First-principles data

ZrTa2 [I4/mmm], -3% uniaxial strain along [001] by DFT (PBEsol) → density of states within about 0.2 eV of the Fermi level 1.357 states/eV per atom, mean Fermi velocity 3.543 10⁵ m/s, energy relative to the unstrained cell 7.829 meV/atom, uniaxial stress, positive in tension -4.198 GPa
Zr2Nb3N5 [R-3m], P = 4.5 GPa by DFT (LDA) (remark: doubtful) → density of states within about 0.2 eV of the Fermi level 0.452 states/eV per atom
AuIn8Sb [C222] by DFT (PBEsol) → density of states within about 0.2 eV of the Fermi level 0.461 states/eV per atom
RuCo3Si4 [R3] by DFT (PBEsol) → density of states within about 0.2 eV of the Fermi level 0.604 states/eV per atom, spin polarisation near the Fermi level -36.63 %, largest spin moment on one atom 0.249 μB
SnGe [F-43m] by PW91 (remark: doubtful) → density of states within about 0.2 eV of the Fermi level 0.059 states/eV per atom
SnGe2 [C2/m] by DFT (LDA) → density of states within about 0.2 eV of the Fermi level 0.060 states/eV per atom
Au5Ag [P2/m] by DFT (PBEsol) → density of states within about 0.2 eV of the Fermi level 0.270 states/eV per atom
GaB2N2As [P3m1], in the unit cell of GaB2N2P by LAK → density of states within about 0.2 eV of the Fermi level 0.021 states/eV per atom
ZrMoCN [R3m] by DFT (PBE) → density of states within about 0.2 eV of the Fermi level 0.384 states/eV per atom, mean Fermi velocity 4.852 10⁵ m/s
ReMoTe4, two-dimensional structure by rev-vdW-DF2 → density of states within about 0.2 eV of the Fermi level 0.434 states/eV per atom
D019 V3Sn by DFT (LDA) → density of states within about 0.2 eV of the Fermi level 1.411 states/eV per atom
Hf4TiC5 [Immm], biaxially strained by +1.6% in the (100) plane by DFT (PBEsol) → density of states within about 0.2 eV of the Fermi level 0.149 states/eV per atom, energy relative to the unstrained cell 9.956 meV/atom, mean in-plane stress, positive in tension 8.573 GPa
KLaIrO4 [I4mm], -0.75% biaxial strain in the (110) plane by DFT (PBEsol) → density of states within about 0.2 eV of the Fermi level 0.518 states/eV per atom, energy relative to the unstrained cell 1.271 meV/atom, mean in-plane stress, positive in tension -1.911 GPa
L12 NbZn3 [Pm-3m] by DFT (LDA) → density of states within about 0.2 eV of the Fermi level 0.322 states/eV per atom, mean Fermi velocity 5.787 10⁵ m/s, shear modulus (Hill average) 96.81 GPa, Young's modulus (Hill average) 242.0 GPa, elastic constant C11 252.3 GPa, elastic constant C12 115.9 GPa
LaB6 (lanthanum hexaboride) [Pm-3m] by DFT (PBEsol) → density of states within about 0.2 eV of the Fermi level 0.128 states/eV per atom, shear modulus (Hill average) 134.1 GPa, Young's modulus (Hill average) 322.5 GPa, elastic constant C11 489.6 GPa, elastic constant C12 26.37 GPa, elastic constant C44 91.47 GPa [experiment: Young's modulus = 478 GPa (CaB6 type), C11 = 474 GPa (single crystal, 200 K, ultrasonic), C12 = 18.2 GPa (single crystal, 300 K, sound velocity), C44 = 90.1 GPa (single crystal, 300 K, sound velocity)]
L10 FeNi [P4/mmm] by WC → density of states within about 0.2 eV of the Fermi level 0.643 states/eV per atom, mean Fermi velocity 4.498 10⁵ m/s, spin polarisation near the Fermi level -24.44 %, largest spin moment on one atom 2.517 μB [experiment: Fe0.5Ni0.5 (alloy, Fm-3m): ordered moment = 2.6 μB (for Fe, neutron diffraction and magnetometry)]
TaMoPt2 [Pmm2], in the unit cell of WMoPt2 by DFT (LDA) → density of states within about 0.2 eV of the Fermi level 0.432 states/eV per atom, mean Fermi velocity 5.514 10⁵ m/s
L12 Pt3Mn [Pm-3m] by TPSS → density of states within about 0.2 eV of the Fermi level 0.743 states/eV per atom, mean Fermi velocity 4.222 10⁵ m/s, spin polarisation near the Fermi level 23.78 %, largest spin moment on one atom 3.712 μB [experiment: ordered moment = 3.6 μB (for Mn)]
Bi2Sb2SeTe5 [Cm] by DFT (r2SCAN) (remark: doubtful) → density of states within about 0.2 eV of the Fermi level 0.034 states/eV per atom
Si5C4Ge [Imm2], -2.25% biaxial strain in the (001) plane by SCAN → density of states within about 0.2 eV of the Fermi level 0.086 states/eV per atom
CdI2-type FeBr2 [P-3m1] by rev-vdW-DF2 → density of states within about 0.2 eV of the Fermi level 0.957 states/eV per atom, mean Fermi velocity 1.200 10⁵ m/s, spin polarisation near the Fermi level -100 %, largest spin moment on one atom 3.452 μB [experiment: ordered moment = 3.9 μB (for Fe)]
LaIrGe [I41md], -1.6% [001] uniaxial strain by DFT (PBEsol) → density of states within about 0.2 eV of the Fermi level 0.489 states/eV per atom, energy relative to the unstrained cell 1.545 meV/atom, uniaxial stress, positive in tension -1.777 GPa
PtNi3Ga4 [R3] by DFT (PBEsol) → density of states within about 0.2 eV of the Fermi level 0.326 states/eV per atom
Pb2GaBiO6 [P4/mmm] by WC (remark: doubtful) → density of states within about 0.2 eV of the Fermi level 0.096 states/eV per atom
ZrHfCN [Cm], (010) biaxial strain, ε_∥ = +3%, ε_⊥ = 0 by revPBE → density of states within about 0.2 eV of the Fermi level 0.265 states/eV per atom, energy relative to the unstrained cell 38.14 meV/atom, mean in-plane stress, positive in tension 15.12 GPa
MnP-type nickel monosilicide [Pnma], biaxially strained by -1.5% in the (100) plane by DFT (PBE) → density of states within about 0.2 eV of the Fermi level 0.289 states/eV per atom, energy relative to the unstrained cell 5.111 meV/atom, mean in-plane stress, positive in tension -4.389 GPa
TiPtTe4 [P2/m], P = 4 GPa by DFT (PBE) → density of states within about 0.2 eV of the Fermi level 0.581 states/eV per atom, largest spin moment on one atom 0.000 μB
D022 NbNi3 by DFT (PBEsol) → density of states within about 0.2 eV of the Fermi level 0.414 states/eV per atom, mean Fermi velocity 4.064 10⁵ m/s, Drude plasma energy (mean over directions) 4.212 eV, Drude plasma energy (in the basal plane) 4.574 eV, Drude plasma energy (along c) 3.374 eV, resistivity times mean free path, ρλ (mean over directions) 13.21 10⁻¹⁶ Ω m²
Ba3Al2Pb2 [Immm], in the unit cell of Ba3Al2Sn2 by DFT (PBEsol) → density of states within about 0.2 eV of the Fermi level 0.385 states/eV per atom
beta-tin, P = 1 GPa by PBEsol+D3(BJ) → density of states within about 0.2 eV of the Fermi level 0.456 states/eV per atom, mean Fermi velocity 13.09 10⁵ m/s
TiCo2Hg [Fm-3m] by DFT (r2SCAN) (remark: doubtful: the run may have ended in a false, metastable or unconverged electronic or spin state) → density of states within about 0.2 eV of the Fermi level 0.340 states/eV per atom, mean Fermi velocity 2.857 10⁵ m/s, shear modulus (Hill average) 60.74 GPa, Young's modulus (Hill average) 164.7 GPa, elastic constant C11 240.8 GPa, elastic constant C12 165.4 GPa
EuLiO2 [R-3m] by DFT (PBE) → density of states within about 0.2 eV of the Fermi level 0.999 states/eV per atom, mean Fermi velocity 0.832 10⁵ m/s, spin polarisation near the Fermi level 100 %, largest spin moment on one atom 6.030 μB